DFT results

formula & symmetry & case & theory & remark & calculated band-gap energy [eV] & lab value \\
\hline
Co4RhNiAl6 & Imm2 & +1% [001] uniaxial strain, lateral dimensions fixed & HSE12s & - & 0.00 & - \\
Co2Pd2GeSi & P4mm & - & r²SCAN & - & 0.00 & - \\
Ca2BiInS5 & Cmc21 & P = 4 GPa & HSE12 & - & 2.65 & - \\
Ga3Al2P3As2 & R3m & - & GGA-PBEsol & - & 1.18 & - \\
TaGeNi12Ga2 & I4/mmm & - & LDA & - & 0.00 & - \\
In2HfSiO7 & Cm & +1.6% uniaxial strain along [001] & GW (G₀W₀@HSE06) & - & 5.22 & - \\
Nb3Mo13 & Amm2 & -1.6% biaxial strain parallel to (001) & r²SCAN & - & 0.00 & - \\
La3CuSnSe7 & P63 & - & r2SCANh & - & 2.24 & - \\
BeP2 & P21/c & +0.5% biaxial strain in the (010) plane & r²SCAN & - & 1.28 & - \\
SnGe2SiSe8 & P-4 & - & GGA-PBEsol & - & 1.41 & - \\
Zr2NbVO8F2 & Cm & - & HSE12s & - & 4.88 & - \\
Cr3Si-type Nb3Pt & - & -3% biaxial strain parallel to (110) & HSE12s & - & 0.00 & unstrained Nb3Pt (A15, Pm-3n): band gap = 0 eV (a metal, no gap) \\
Ba2MnTeO6 & I4/mmm & - & HISS & not the ground state & 2.88 & - \\
BaAg2AlSe4 & I-42m & - & r²SCAN & - & 0.00 & - \\
Al5BNP3As2 & Pm & +1% biaxial strain in the (100) plane & CAM-B3LYP & - & 3.60 & - \\
NbW2MoSe8 & P3m1 & - & LDA & - & 0.00 & - \\
AgInSe2 (silver indium selenide) & R-3m & - & MVS & - & 0.36 & AgInSe2 (I-42d): band gap = 1.2 eV \\
W3GaC2 & P63/mmc & - & HISS & - & 0.00 & - \\
wurtzite gallium phosphide & P63mc & - & DD-r2SCANH & - & 2.22 & GaP (wurtzite, P63mc): band gap = 2.13 eV (nanostructure, 4 K) \\
La3Au3Sb4 & I-43d & - & WC & - & 0.53 & band gap = 0.15 eV (polycrystal, optical reflectivity) \\
Sr4Al2Ge2BiAs & Pm & - & mBEEF & - & 0.00 & - \\
Ga6AlInAs7Sb & Cm & -0.5% uniaxial strain along [001] & GGA-PBEsol & - & 0.24 & - \\
ordered Zn0.5Hg0.5S & P3m1 & P = 2 GPa & HSE06@PBE & - & 1.45 & - \\
MgAg2SnS4 & P-42m & - & r2SCAN0 & - & 2.49 & - \\